Computed values

compound  space group  case  functional  remark  result  expt.
PbTiO2Se  P4/mmm  -  GGA-PBEsol  -  volume 16.2 Å3/atom  -
Nb4CN3  #65  +3.38% shear deformation between [001] and [010]  GGA-PBEsol  -  density of states N(E) averaged over approximately EF ± 0.2 eV 0.403 states/eV per atom; strain energy Es 5.000 meV/atom; τ 4.395 GPa  -
HfTa2C2Si  #156  +3% shear deformation between [0001] and [1-100]  GGA-PBE  -  average nearest-neighbour interatomic distance 2.286 Å; shortest Si nearest-neighbour distance 2.657 Å; longest Si bond length in the first coordination shell 2.894 Å  -
wurtzite AlSb  -  -  PET-OMat-S (machine-learned potential)  without LO-TO splitting  highest-frequency Γ mode without LO–TO splitting 309 cm⁻¹  AlSb (F-43m): highest zone-centre phonon 319 cm⁻¹ (infrared reststrahlen reflectivity)
Ga4NPAs2  #160  -  r2SCAN meta-GGA  -  density of states N(E) averaged over approximately EF ± 0.2 eV 0.058 states/eV per atom  -
SrNbAsS6  P312  -  DFT-LDA  doubtful  density of states N(E) averaged over approximately EF ± 0.2 eV 0.258 states/eV per atom  -
defect chalcopyrite HgIn2Se4  -  biaxially strained by +1.5% in the (001) plane, cell otherwise fixed  PET-MAD-S 1.6 (machine-learned potential)  -  frequency of the lowest Γ-point optical mode (negative values denote imaginary frequencies) 41.01 cm⁻¹  -
PTeSbSe2  -  2D sheet  r2SCAN meta-GGA  doubtful  IP 4.86 eV  -
TaMoSe3Te  #156  uniaxial strain ε = -1% along [1-100]  DFT-LDA  -  density of states N(E) averaged over approximately EF ± 0.2 eV 0.608 states/eV per atom  -
Y3NbO7  #65  external pressure of 5 GPa  GGA-PBE  doubtful  conduction-band effective mass 0.89 m₀  -
Sc4IrCuZn2  R-3m  -  optB88-vdW  doubtful: it includes the strain energy of another functional's geometry  ΔEf -0.59 eV per atom  -
CuZn4O5  #160  -  GGA-PBE  -  crystallographic density Dx 5.485 g/cm^3; average nearest-neighbour interatomic distance 1.990 Å; unit cell dimension a 3.263 Å; c-axis length 39.91 Å; ⟨d⟩ from the Cu site to its 4 NNs 1.989 Å  -